First-principles data

TM run on MoSeTe (space group R3m) finished: hole mass (harmonic mean over directions) = 1.147 m_e
PBEsol+DMFT run on MnCo2Al (space group Fm-3m), -1.2% biaxial strain in the (111) plane finished: largest lasting moment of a d shell in the paramagnet = 3.197 μB, largest instantaneous moment of a d shell = 3.427 μB
LDA run on Sn2Si3 (space group Cm) (remark: doubtful) finished: density of states within about 0.2 eV of the Fermi level = 0.065 states/eV per atom
LDA run on SrS2 (space group I4/mcm) finished: calculated band gap = 1.07 eV; vs experiment: SrS2 (C2/c): band gap 2.47 eV (nanostructure, diffuse reflectance)